Simulation summary

Compound	Symmetry	System	Method	Remark	Result	observed
1T'-tantalum ditelluride	C2/m, no. 12	uniaxial strain ∥ [100]: -3%	DFT (PBE)	-	density of states N(E) averaged over approximately E_F ± 0.2 eV 0.352 states/eV per atom	-
silicon	-	-	vdW-DF2	without LO-TO splitting	highest phonon wavenumber at q = 0 (without LO–TO splitting) 490 cm-1	highest zone-centre phonon = 15.56 THz, or 519 cm⁻¹ (diamond, Raman spectroscopy)
orthorhombic Cs₂Pb₂Cl₃I₃	Pmm2, no. 25	-	DFT (PBE)	-	V/N 45.3 Å³/atom	-
tetragonal SrMn₂BiO₆	I4mm, no. 107	NSP calculation	DFT-LDA	-	V/N 10.5 Å³/atom	-
orthorhombic ordered TiSi₀.₅Ge₀.₅	Pmmm, no. 47	-	DFT (PBEsol)	-	lowest optical phonon frequency at Γ (imaginary shown as negative) 90.67 cm-1	-
monoclinic zirconium tetrachloride	P2/c, no. 13	uniaxial strain ∥ [100]: -1.2%	HSE06@PBE	-	calculated lowest direct bandgap 5.223 eV	-
trigonal MoSiC₂	P3m1, no. 156	(0001) plane strained biaxially by +2.4%	DFT (PBE)	-	lattice parameter a 3.193 angstrom; lattice parameter c 5.503 angstrom; mass density 5.060 g/cm³; ⟨d_NN⟩ 1.960 angstrom; shortest C–X distance (X in the first shell) 1.927 angstrom; distance from C to its farthest first-shell neighbor 2.113 angstrom	-
hexagonal BaFe₂Al₉	P6/mmm, no. 191	-	DFT (PBE)	-	lattice parameter a 7.998 angstrom; lattice parameter c 3.942 angstrom	a = 8.019, c = 3.935 Å (300 K, neutron powder diffraction)
tetragonal HfZrGeSiO₈	I-4, no. 82	(001) plane strained biaxially by +0.8%	DFT (PBE)	-	lattice parameter a 4.875 angstrom; lattice parameter c 10.56 angstrom; mass density 6.596 g/cm³; ⟨d_NN⟩ 1.807 angstrom; shortest O–X distance (X in the first shell) 1.678 angstrom; distance from O to its farthest first-shell neighbor 1.793 angstrom	-
W3MoO12	I4mm	-	HSE06@PBE	-	calculated lowest direct bandgap 2.002 eV	-
ZrTi6PtSi8	Pm	-	DFT (PBEsol)	-	V/N 14.9 Å³/atom	-
GeP	-	sheet, +2.25% biaxial strain in its plane	DFT-LDA	-	VBM depth below vacuum 5.81 eV	-
tetragonal BaCaTi₂O₆	P4/mmm, no. 123	uniaxial strain ∥ [110]: +1%	B3LYP	-	calculated VBM–CBM gap 3.55 eV	-
monoclinic Co₂Ni₂GeSi₃	Pm, no. 6	using the Ir₂Ni₂GeSi₃ cell parameters	DFT (PBE)	-	density of states N(E) averaged over approximately E_F ± 0.2 eV 0.348 states/eV per atom	-
tetragonal ordered Hf₀.₅Zr₀.₅O₂	P-4m2, no. 115	external pressure of 12 GPa	MS2	-	V/N 10.5 Å³/atom	-
HfZr3C4	Pm-3m	-1% uniaxial strain along [111]	LAK	-	density of states N(E) averaged over approximately E_F ± 0.2 eV 0.096 states/eV per atom	-
tetragonal K₅NBr₂	P4/mmm, no. 123	-	DFT (PBEsol)	doubtful	density of states N(E) averaged over approximately E_F ± 0.2 eV 0.190 states/eV per atom	-
Mg4SeTe3	I-42m	-	HSE06@PBE	-	calculated VBM–CBM gap 3.03 eV	-
Rb2VW5O18	Cmmm	-	r2SCAN meta-GGA	-	largest local magnetic moment (spin contribution) 0.740 μB	-
tetragonal ordered Na₀.₅K₀.₅Cl	P4/mmm, no. 123	-	HSE06@PBE	-	calculated VBM–CBM gap 6.07 eV	-
rhombohedral Co₂Ni₂Cu	R3m, no. 160	(0001) plane strained biaxially by +1.5%	PET-OMat-S (machine-learned potential)	-	strain energy per atom 5.869 meV atom⁻¹; avg. in-plane stress (+ = tension) 5.524 GPa	-
2H-MoTe2	P63/mmc	+3.6% uniaxial strain along [1-100]	vdW-DF-cx	-	m_e* 0.57 mₑ	-
zirconium disulfide	-	two-dimensional crystal, +1.5% in-plane biaxial strain	PET-OMat-S+D3(BJ) (machine-learned potential)	-	lowest optical phonon frequency at Γ (imaginary shown as negative) 131.5 cm-1	-
tetragonal HfMoN₂	P4/mmm, no. 123	using the TiMoN₂ cell parameters	PET-OMAD-S (machine-learned potential)	-	C44 92.30 GPa; Hill-averaged Poisson ratio 0.333; longitudinal wave speed c_L in a polycrystal 7.258 km s⁻¹; polycrystalline transverse sound velocity 3.633 km s⁻¹; Debye temperature from elastic constants 571.5 K	-